First-principles data

formula & symmetry & system & theory & remark & result & measured \\
\hline
gas-phase dissociative ionization e⁻ + GeEtCl2 → GeEtCl + Cl⁺ + 2 e⁻ & - & - & B2GP-PLYP-D3(BJ)//ωB97X-D3(BJ) & not checked against measurements & thermochemical threshold E$_{th}$(0 K) 15.57 eV & - \\
amorphous SiO$_2$ with 4.1 OH/nm² & - & reaction O-H* + O-Si(nPr)Cl2* → (O)2Si(nPr)Cl* + HCl (later ligand exchange; following O-H* + Si(nPr)Cl3 → O-Si(nPr)Cl2* + HCl; the grafted Si is bonded to one O of the surface), 1.45 nm² surface cell & transition-state theory on r²SCAN+rVV10 & this method missed its lab check on barriers; a higher saddle may lie on the way; one patch of a glass that a learned potential made & log10[k(100 °C)/s⁻¹] -4.5; log10[k(200 °C)/s⁻¹] -1.1; log10[k(300 °C)/s⁻¹] 1.1; log10[k(400 °C)/s⁻¹] 2.6 & - \\
a-Si$_3$N$_4$ with 4.3 NH$_2$/nm² and 4.3 NH/nm² & - & reacted Mo(CO)6 (turned into C6H2MoNO6 (with NH2 from the slab, on Si)), areal coverage of 0.86 per square nanometer & r²SCAN on r²SCAN+rVV10 geometries & one small patch, and a learned potential made the glass; the surface is metastable, as it has a lower form; other products may be lower & adsorbate-induced vacuum level shift relative to the adsorbate-free surface 1.44 eV & - \\
non-crystalline InGaZnO$_4$ & - & O atom (bonded to 3 In; 3.67 Å from the defect) at an O vacancy (charge +2; the missing O was bonded to 2 In and 1 Ga; nearest metals Ga at 2.4 Å, In at 2.5 Å, In at 2.5 Å, Ga at 3.0 Å and Zn at 3.1 Å) & HSE06 on r²SCAN geometries & such values missed their lab check; a learned potential made the glass & ¹⁷O quadrupole coupling constant (C_Q) 4.58 MHz & - \\
monoclinic HfO2 & P21/c & interstitial B, net spin 1 μB at charge -2 and 0 μB at charge -3, in a metastable form at charge -2 & r²SCAN & one charge is never the lowest (negative U); the host also self-traps holes; such barriers missed their lab check, and real ones can be far lower & non-radiative hole-capture barrier by Marcus theory, starting from charge state -3 2.43 eV & - \\
appearance of Br⁺ from gaseous SrBr$_2$ under electron impact (co-products: SrBr + 2 e⁻) & - & - & PBE0-D3(BJ)//ωB97X-D3(BJ) & not checked against measurements & thermochemical threshold E$_{th}$(0 K) 15.99 eV & - \\
diamond cubic Si & - & substitutional Au (Au$_{Si}$), spin-1/2 center with charge 0 and roughly C1 symmetry & HSE & not the lowest state that a search found; the ground state is unsure & total net spin on gold atoms 0.17 electrons; total net spin on silicon atoms 0.83 electrons & - \\
bond scission of adsorbed CH$_2$OH that gives CHOH* and H* on rhodium (111) & - & - & optB88-vdW//rev-vdW-DF2 & not checked against measurements & energy change of the surface reaction, each species adsorbed on its own -0.12 eV & - \\
reaction [AsCl$_2$(OH)] + H$_2$O ⇌ [AsCl$_2$(OH)$_2$]⁻ + H⁺ in aqueous solution & - & - & r²SCAN-D4/SMD//B3LYP-D4 with no outer waters and a literature proton hydration energy & the same calculation in ωB97M-V/SMD missed its lab check; the method's mean absolute error on like measurements is 4.0 log units & acid dissociation exponent at 25 °C 1.2 & - \\
Si at the P site of monolayer black phosphorus (free-standing) & - & - & r²SCAN+rVV10 & such values missed their lab check & acceptor ionization energy (0/-) 0.77 eV; E$_{CBM}$ - E(0/-) 0.26 eV; (0/-1) transition level referenced to vacuum -4.42 eV & - \\
the reaction SiBr(CH3)3* → SiBr(CH3)2* + CH3* on Mo(110) & - & - & optB88-vdW//rev-vdW-DF2 & not checked against measurements & energy change of the surface reaction, each species adsorbed on its own 0.84 eV & - \\
amorphous Al$_2$O$_3$ with 7.2 OH/nm² & - & reaction MoF6 → MoF5* + F* at a full inhibitor layer of (dimethylamino)trimethylsilane (bound by SiMe3(NMe2) + H* → SiC3H9* + C2H7N; 2.7 per nm²), at a gas pressure of 10 Pa, in a 1.11 nm² simulation cell & transition-state theory on optB88-vdW//r²SCAN+rVV10 & not checked against measurements; one patch of a glass that a learned potential made; the slab has a lower form; with estimated vibrations & common logarithm of the forward reaction rate coefficient (per second, from the adsorbed state) at 400 °C -8.1 & - \\
BH$_2$N(C(CH$_3$)(NCH$_3$))(CH$_3$)(ads) on Ru(10$\bar{1}$5) & - & - & rev-vdW-DF2 & - & d$_{min}$(B–Ru), adsorbate B to surface Ru 2.24 Å; d$_{min}$(H–Ru), adsorbate H to surface Ru 1.74 Å; d$_{min}$(N–Ru), adsorbate N to surface Ru 2.08 Å; d$_{min}$(C–Ru), adsorbate C to surface Ru 2.12 Å; maximum B–H bond distance in the adsorbate 1.35 Å; intra-adsorbate B–N bond length 1.55 Å & - \\
aqueous reaction H2O2 + H16OSi10 (SMILES O[Si]12[SiH2][SiH]3[SiH2][SiH]([SiH2][SiH]([SiH2]3)[SiH2]1)[SiH2]2) → H2O + H16O2Si10 (SMILES O[Si]12O[SiH2][SiH]3[SiH2][SiH]([SiH2][SiH]([SiH2]3)[SiH2]1)[SiH2]2) & - & non-ionized species at 1 mol·L⁻¹ in pure water, solvent not modeled explicitly & ωB97M-V/SMD//B3LYP-D4 & checked against only a few measurements & Gibbs free energy of reaction at 25 °C -499.2 kJ mol⁻¹; Δ$_r$E (electronic) -513.9 kJ mol⁻¹ & - \\
a-In-Zn-O (cation ratio In:Zn = 1:1) & - & O atom (bonded to 3 In and 1 Zn at 1.95 to 2.30 Å), defect-free, melt-quenched sample 3 & LAK on r²SCAN geometries & such values missed their lab check; a learned potential made the glass & ¹⁷O quadrupole coupling constant (C_Q) -1.76 MHz & - \\
Al at the Σ19 (331) symmetric tilt boundary about the [1$\bar{1}$0] axis in fcc Cu & - & one solute per 1.11 nm² of boundary area & RPBE & only its sign in r2SCAN was checked against measurements & Rice-Wang change in work of separation per solute atom, solute at its most stable site on either fracture surface (negative if embrittling) 0.05 eV & - \\
aluminum-doped silicon (Fd-3m) with a substitutional dopant concentration of 9.2×10²⁰ cm⁻³ (1.85 at.%) & - & periodically repeated neutral dopants, lattice constants fixed at the undoped r2SCAN values, no SOC & HSE06 on r²SCAN geometries & this method missed its lab check & optical m* (undoped host, RBA, same hole density p) 0.376 mₑ; unscreened intraband plasma energy ħω_p of the dopant-free host with the Fermi level rigidly shifted to the same hole density 1.84 eV & - \\
fluorinated anatase TiO2(001), with 4.7 terminal F per nm² & - & etch step HBr(g) → Br (on 1 Ti) + H (on 1 O) (HBr splitting its H-Br bond, starting over Ti and O), 1.28 nm² surface cell & ωB97M-V//r²SCAN+rVV10 & not checked against measurements & pre-reaction adsorption energy, negative for a bound state -0.32 eV; reaction energy from the separated reactants to the product -0.74 eV & - \\
oxygen vacancy in amorphous mixed Ga–Zn oxide, metal ratio Ga:Zn = 1:5 & - & number of atoms: 150, sample index: 1 & r²SCAN + transition-state theory & a learned potential made the glass; not checked against measurements & log10 of the defect diffusion coefficient in cm²/s at 100 °C, with the Fermi level at the CBM and trapping at charge 0 -21.1; log10 of the defect diffusion coefficient in cm²/s at 200 °C, with the Fermi level at the CBM and trapping at charge 0 -17.0; log10 of the defect diffusion coefficient in cm²/s at 300 °C, with the Fermi level at the CBM and trapping at charge 0 -14.3; log10 of the defect diffusion coefficient in cm²/s at 400 °C, with the Fermi level at the CBM and trapping at charge 0 -12.4 & - \\
Ta & Im-3m & F migration by the interstitial mechanism, at the highest saddle for diffusion in three dimensions, F next to 4 Ta & r²SCAN & - & shortest F-Ta interatomic distance 2.11 Å; separation of the fluorine atom from the closest ideal F-neighboring tantalum lattice site 1.85 Å; jump length λ of the fluorine atom 1.65 Å & - \\
TaN & P$\bar{6}$m2 & WC-type phase, compressed in the [0001] direction under uniaxial stress conditions & r²SCAN & past the first instability in r2SCAN & strain energy at 22% compressive strain 2086.9 meV/atom; strain energy at 24% compressive strain 2593.1 meV/atom; strain energy at 25% compressive strain 2868.8 meV/atom; strain energy at 25.5% compressive strain 3010.5 meV/atom; strain energy at 26% compressive strain 3148.4 meV/atom & - \\
a-InGaZnO (In:Ga:Zn = 4:2:3) & - & Ga atom (bonded to 4 O; 3.99 Å from the defect) at an O vacancy holding two H (charge +2; as one H on metal and a hydroxyl; the missing O was bonded to 3 In; nearest metals In at 2.0 Å, In at 2.2 Å, In at 2.2 Å, Ga at 3.0 Å and Zn at 3.1 Å) & HSE06 on r²SCAN geometries & such values missed their lab check; a learned potential made the glass & ⁷¹Ga quadrupole coupling C_Q (eQV_zz/h) 25.1 MHz & - \\
unsupported 2-cation-layer Hf$_{0.5}$Zr$_{0.5}$O$_2$ (211) slab cleaved from the antipolar Pbca phase & - & indexing cell: 10.0 × 5.2 × 5.1 Å, cation order: alternating Hf/Zr planes, adsorbates: none & one-shot HSE06 on r²SCAN+rVV10 orbitals and geometries & this method missed its lab check; it may have no barrier to the lower form; only metastable; the k-mesh can miss a band edge & ionisation energy from the bulk band edge (face with the higher vacuum level) 8.15 eV; ionisation energy I from bulk E$_v$ at the face with lower E$_{vac}$ 8.12 eV & - \\
ordered Mg$_{0.5}$Zn$_{0.5}$Ag & Fm$\bar{3}$m & - & GGA-PBEsol & - & lattice parameter a 6.378 Å & a = 6.452 Å (diffraction) \\